{"formula": "NaLaHf2O6", "sg": "I-42m", "case": "+2% uniaxial strain along [001], other dimensions held", "xc": "SevenNet-l3i5 (machine-learned potential)", "strain energy [meV per atom]": 5.491, "σ_uniaxial (tensile > 0) [GPa]": 6.275}
{"formula": "In2Ga6Se5S3", "sg": "P3m1, No. 156", "case": "-0.8% uniaxial strain along [11-20]", "xc": "PBE+D3(BJ)", "conduction-band effective mass [m0]": 0.14}
{"formula": "Li3As", "sg": "P63/mmc", "xc": "PBE", "frequency of the lowest Γ-point optical mode (negative values denote imaginary frequencies) [cm-1]": 80.16, "mean high-frequency relative permittivity": 7.554, "mean long-wavelength refractive index": 2.748, "measured": "refractive index 2.28 (at 589 nm, only one index listed)"}
{"formula": "WMoO6", "sg": "P21", "case": "-1.5% uniaxial strain along [010]", "xc": "PET-MAD-S 1.6 (machine-learned potential)", "average volume per atom [Å³ per atom]": 13.6}
{"formula": "ZnCdSSe", "sg": "R3m", "xc": "PBEsol", "remark": "doubtful", "εs": 10.2}
{"formula": "Ba7Fe2Al2Si9", "sg": "Fmm2, No. 42", "xc": "PBE", "largest on-site spin moment [μB]": 1.950}
{"formula": "MnPdPt2", "sg": "P4mm", "xc": "MACE-MPA-0 (machine-learned potential)", "K0 [GPa]": 189}
{"formula": "Mn2Fe2PdNi3", "sg": "Pmmm, No. 47", "case": "-1.5% uniaxial strain along [010]", "xc": "PBE", "average volume per atom [Å³ per atom]": 12.4}
{"formula": "Ga4AlAsPSb3", "sg": "P1, No. 1", "case": "P1 order with 80% unlike pairs", "xc": "r²SCAN", "average volume per atom [Å³ per atom]": 25.7}
{"formula": "orthorhombic SiSe2", "xc": "rev-vdW-DF2", "calculated energy band gap [eV]": 1.42, "measured": "SiSe2 (phase not stated): band gap 2.4 eV"}
{"formula": "Tl3AsSe2S", "sg": "Cm", "case": "+1.6% uniaxial strain along [001], other dimensions held", "xc": "PBE0@PBE", "calculated lowest direct band-gap energy E_dir [eV]": 2.250}
{"formula": "Al2B2N3As", "sg": "Amm2, No. 38", "xc": "MACE-MPA-0 (machine-learned potential)", "average volume per atom [Å³ per atom]": 13.3}
{"formula": "RbPbI2Br", "sg": "P4/mmm, No. 123", "case": "at 1 GPa", "xc": "PET-OMAD-S (machine-learned potential)", "average volume per atom [Å³ per atom]": 43.4}
{"formula": "Sn2GeSiO8", "sg": "P2/m, No. 10", "case": "+0.75% biaxial strain in the (001) plane", "xc": "PBE", "a-axis length [Å]": 4.627, "b-axis lattice constant [Å]": 3.053, "c lattice constant [Å]": 9.124, "ρ_calc [g cm⁻³]": 6.007, "average nearest-neighbor distance [Å]": 1.904, "smallest first-neighbour distance of silicon [Å]": 1.767}
{"formula": "Ca2ZnN2", "sg": "I4/mmm, No. 139", "xc": "GW (G0W0@PBEsol)", "calculated lowest direct band-gap energy E_dir [eV]": 1.993, "measured": "smallest direct gap 1.9 eV (crystalline Ca2ZnN2, powder)"}
{"formula": "Ga6AlSb7", "sg": "Imm2, No. 44", "xc": "r²SCAN", "maximum first-shell Al–neighbour separation r_max [Å]": 2.675}